Calculations on Y3GaO6 in Cmc21 (at 2.5 GPa) with PBEsol (remark: doubtful) yield a mh* (harmonic average over directions) of 1.818 m_0. Calculations on Hg6TeS5 in P31m with PBEsol (remark: without LO-TO splitting) yield a highest optical phonon frequency at Γ of 277 cm⁻¹. With PBEsol, we obtain for VSiC2 in R3m an elastic stiffness c13 of 109.6 GPa, an elastic stiffness c33 of 399.5 GPa, an elastic stiffness c44 of 54.21 GPa, a Poisson's ratio (Hill) of 0.306, an aggregate compressional wave velocity VP of 9.243 km/s and a transverse elastic wave velocity in the polycrystal of 4.884 km/s. Calculations on Ni4PdFe in C2/m with MACE-MPA-0 (machine-learned potential) yield a bulk modulus B of 191 GPa. With PBEsol, we obtain for BiSbSTe2 in Imm2 a heat of formation of -0.02 eV per atom. Calculations on Co2CaGe2 in I4/mmm (lattice parameters set to CaCo2Sn2 values) with AM05 yield a magnetization M of 0.15 μB/atom. Calculations on Ti6NbAl5 in Cmmm (+2.4% biaxial strain in the (010) plane) with r²SCAN+SOC yield a near-Fermi-level density of states (DOS, window half-width ≈ 0.4 eV) of 0.816 states/eV per atom. With r2SCAN, we obtain for SnIn2Pd3Cu3Sb in Pm (+1% isotropic strain within the (001) plane) a cell volume per atom of 18.1 Å3/atom. Calculations on C12H12Br2Cl2CuN2 in P-1 with rVV10 yield a heat of formation of -0.19 eV per atom. With r²SCAN+D3(BJ), we obtain for WTaSSe3 in P-3m1 (pressurized to 8 GPa) an elastic stiffness c33 of 164.5 GPa, an elastic stiffness c44 of 29.56 GPa and a Poisson's ratio (Hill) of 0.279. With LDA, we obtain for Co3Ge2S2 in R-3m (+6.75% shear strain between [0001] and [1-100]) a magnetization M of 0.06 μB/atom. In the lab, Ge (Fd-3m) shows a volume of 22.64 Å³/atom (298 K, diffraction). With optB88-vdW, we obtain for 4H-Ge in P63/mmc a cell volume per atom of 24.2 Å3/atom. With r²SCAN+SOC, we obtain for Ti5Mo4 in P-3m1 a near-Fermi-level density of states (DOS, window half-width ≈ 0.2 eV) of 1.087 states/eV per atom. With PBEsol, we obtain for AlGaInSb3 in Cm (ε_[001] = -1.5%, uniaxial) (remark: without LO-TO splitting) a highest optical phonon frequency at Γ of 305 cm⁻¹. With PBEsol, we obtain for CoFeMn2C4 in I-4 (ε_[001] = -2.4%, uniaxial) a cell volume per atom of 9.4 Å3/atom. Calculations on Li2SiWO6 in R3 with PBE0+SOC yield a lowest optical phonon frequency at Γ (imaginary shown as negative) of 152.3 cm⁻¹. Calculations on ordered ScLiTe1.75Se0.25 in R3m with HSE06 yield a calculated minimum direct band gap of 1.314 eV. With r2SCAN, we obtain for Na2LiAg3C6 in R32 (remark: doubtful: two programs disagree under PBEsol) a median optical excitation energy of 5.817 eV. Calculations on ordered Ca3Mo0.5W0.5O6 in R-3 (ε_[11-20] = +3%, uniaxial) with PBEsol yield a cell volume per atom of 13.9 Å3/atom. With HSE06, we obtain for Cs2Se5 in C2/m a heat of formation of -0.65 eV per atom. Measurements on AlAs (F-43m) find a volume of 22.67 Å³/atom (diffraction). Calculations on NiAs-type AlAs in P63/mmc with HSE12s yield a cell volume per atom of 17.8 Å3/atom. Calculations on SnNa2MgS4 in P-42m (lattice parameters set to MgAg2SnS4 values) with GW (G0W0 from r²SCAN) yield a calculated minimum direct band gap of 3.855 eV. With LDA, we obtain for WNi in Pm-3m (lattice parameters set to NiMn values) a near-Fermi-level density of states (DOS, window half-width ≈ 0.2 eV) of 1.213 states/eV per atom, a ⟨vF⟩ of 3.789 10⁵ m/s and a largest local spin magnetic moment μ_spin of 0.000 Bohr magnetons. Calculations on SiCl2F3I in Cmce (pressurized to 0.5 GPa) with HSE06+D3(BJ) yield a cell volume per atom of 21.7 Å3/atom.